Calculated properties

Within HSE06@PBE, orthorhombic ditantalum pentoxide (Ta2O5) [#65] (under uniaxial strain of -1.5% in the [100] direction) is found to have a calculated smallest direct gap of 4.580 eV. Experiment gives unstrained Ta2O5 (Amm2) a band gap of 4.0 eV (powder, diffuse reflectance).